DFT results

BLYP predicts that a (11-20) slab of cadmium sulfide (thickness of about 8 Å, with substitution of the outermost S by Se) has a calculated smallest direct gap of 1.801 eV.
HSE06@PBE gives the (100) surface of tetragonal ordered Sn0.5Si0.5O2 (P-421m) (t_film = 6.7 Å) a calculated smallest direct gap of 3.653 eV.
HSE06@PBE predicts that the (100) surface of monoclinic gallium aluminum sulfide (GaAlS3) (C2/m) (t_film = 15.1 Å) has a calculated smallest direct gap of 2.655 eV.
HSE06@PBE predicts that Ga2TeS (R3m) has a calculated smallest direct gap of 1.127 eV.
LDA gives the (11-20) surface of rhombohedral CdZnSeTe (R3m) (t_film = 6.3 Å) a calculated smallest direct gap of 1.521 eV.
Experiment gives GaSb (P63mc) a band gap of 0.84 eV (nanostructure, monochromated valence EELS onset). HSE06@PBE gives the (10-10) surface of wurtzite GaSb (P63mc) (14.9 Å film) a calculated smallest direct gap of 1.163 eV.
PBE0@PBE gives the (100) surface of SnGeO4 (P-421m) (6.9 Å film) a calculated smallest direct gap of 4.131 eV.
HSE06@PBE predicts that the (010) surface of orthorhombic indium gallium aluminum phosphide (InGaAlP3) (Imm2) (t_film = 6.0 Å) has a calculated smallest direct gap of 1.507 eV.
HSE06@PBE gives the (010) surface of MgPbS2 (Pmmn) (8.5 Å film) a calculated smallest direct gap of 2.196 eV.
HSE06@PBE gives the (10-10) surface of trigonal magnesium cadmium zinc oxide (Mg2CdZn3O6) (P31m) (t_film = 14.9 Å) a calculated smallest direct gap of 3.139 eV.
Experimentally, bulk Ga2O3 (corundum, R-3c) has a smallest direct gap of 5.32 eV. PW91 predicts that the (0001) surface of α-gallium oxide (R-3c) (t_film = 4.5 Å) has a calculated smallest direct gap of 2.279 eV.
r2SCAN predicts that the (11-20) surface of Ga2CO (R3m) (9.9 Å film) (remark: doubtful: the cells may differ in a second way, such as a distortion that only some of them made, so their differences needn't come from the stated change) has a calculated smallest direct gap of 0.214 eV.
PBEsol predicts that the (100) surface of monoclinic Te8Se (C2) (t_film = 14.8 Å) has a calculated smallest direct gap of 0.506 eV.
Experiment gives AlN (F-43m) a smallest direct gap of 5.93 eV (film, spectroscopic ellipsometry). HSE06@PBE gives the (110) surface of zinc-blende aluminum nitride (t_film = 13.8 Å) a calculated smallest direct gap of 4.183 eV.
HSEsol predicts that a two-dimensional (2D) nanosheet of rhombohedral lead tin bromide (PbSnBr6) (R3) (layer number N = 1) has a calculated smallest direct gap of 2.717 eV.
HSE06@PBE predicts that the (010) surface of δ-CsPbI3 (Pnma) (4.8 Å film) has a calculated smallest direct gap of 3.888 eV.